formula & space group & functional & remark & magnetic moment per atom [Bohr magnetons per atom] & measured \\
\hline
full-Heusler Co2TiGa & - & PBE0 & in its own antiferromagnetic order & 0.00 & saturation moment per atom 0.205 μB (L2_1) \\
EuIr2Si2 & I4/mmm, No. 139 & revPBE & - & 1.36 & - \\
Mo2S3 (molybdenum sesquisulfide) & P21/m, No. 11 & SCAN & - & 0.03 & - \\
LuFe2O4 & R-3m & HSE06+D3 & D3 may have made this false; in its own antiferromagnetic order & 0.00 & saturation moment per atom 0.4143 μB (charge-ordered layered rhombohedral-derived, magnetisation) \\
C14 TaFe2 & - & AM05 & - & 0.13 & - \\
orthorhombic chromium arsenide & - & HSEsol & in its own antiferromagnetic order & 0.00 & CrAs (zincblende, F-43m): saturation moment per atom 1.5 μB (film, 300 K, epitaxial on GaAs(001), field in plane, SQUID magnetometry) \\
CeRhAs & Pnma, No. 62 & optB88-vdW & - & 0.00 & - \\
barringerite (diiron phosphide) & - & RPBE & - & 1.01 & saturation moment per atom 0.98 μB (hexagonal) \\
rhombohedral vanadium sesquioxide & - & vdW-DF-cx & - & 0.44 & - \\
Ti3GeC2 MAX phase & - & r2SCAN0 & - & 0.08 & - \\
Ca2Fe2O5 & Pnma & PBE+D3 & in its own antiferromagnetic order & 0.00 & - \\
Na2IrO3 (sodium iridate) & C2/m, No. 12 & optB88-vdW & - & 0.17 & - \\
cementite (Fe3C) & Pnma & revTPSS & - & 1.43 & saturation moment per atom 1.2 μB (cementite, 291 K, average per Fe atom at 18 C) \\
cubanite (CuFe2S3) & Pnma & HSE06+D3 & D3 may have made this false; in its own antiferromagnetic order & 0.00 & - \\
rock-salt uranium nitride & - & revTPSS & - & 0.65 & - \\
spinel CoCr2O4 & Fd-3m & vdW-DF2 & - & 0.43 & saturation moment per atom 0.0257 μB (spinel, 4 K) \\
rutile MnF2 & P42/mnm & LAK & in its own antiferromagnetic order & 0.00 & - \\
Heusler Co2FeGe & Fm-3m & hybrid DFT (HSE06) & - & 1.50 & saturation moment per atom 1.39 μB (at 4.2 or 5 K) \\
T′-neodymium cuprate & - & LAK & in its own antiferromagnetic order; 4f moments left out & 0.00 & - \\
D022 TaPd3 & I4/mmm, No. 139 & optB88-vdW & - & 0.00 & - \\
CdCl2-type cobalt chloride & R-3m, No. 166 & HSE06+D3 & D3 may have made this false; in its own antiferromagnetic order & 0.00 & - \\
β-Ti3Au & Pm-3n, No. 223 & r2SCAN+D4 & in its own antiferromagnetic order & 0.00 & - \\
Mo5Ge3 & P63/mcm, No. 193 & r2SCAN+D3 & - & 0.03 & - \\
cubic Cs2KMnF6 & - & HSEsol & - & 0.40 & - \\